Calculated properties

Within DFT-r2SCAN, A15 W3Si [Pm-3n] is found to have a magnetic moment of 0.00 μB/atom. Within DFT-HSE06, Rb2Te [P6_3/mmc] is found to have a calculated least direct gap of 2.18 eV. Within r²SCAN+rVV10, MnCsS2 [I-42d] is found to have a magnetic moment of 1.00 μB/atom. Experiment gives SnPbO3 (Fd-3m) a band gap of 2.8 eV (powder, UV-vis diffuse reflectance). Within DFT-HSE06, SnPbO3 [Imma] is found to have a calculated least direct gap of 3.80 eV. HgNa2F4 [Pbam] was studied in DFT-r2SCAN, where its volume equals 13.9 Å³/atom. Within r²SCAN+U+rVV10, MnAgCl4 [P2_1/c] is found to have a formation energy of -1.05 eV/atom. ZnHgTe2 [P-4m2] was studied in DFT-HSE06, where its calculated least direct gap equals 0.90 eV. Within DFT-PBE, GdCs5S4 [P-42_1c] is found to have a volume of 50.7 Å³/atom. Within DFT-PBE, PtHfSi [F-43m] is found to have a formation energy of -0.99 eV/atom. Within r²SCAN+rVV10, Co2Cs8Se6I3 [Cm] is found to have a largest atomic moment of 2.41 μB and a lead of parallel spins over the best other order of -78 meV per magnetic atom. Within DFT-HSE06, CuTlTe [P4/nmm] is found to have a calculated band gap of 0.27 eV. SrBa2F6 [P-3m1] was studied in DFT-r2SCAN, where its magnetic moment equals 0.00 μB/atom.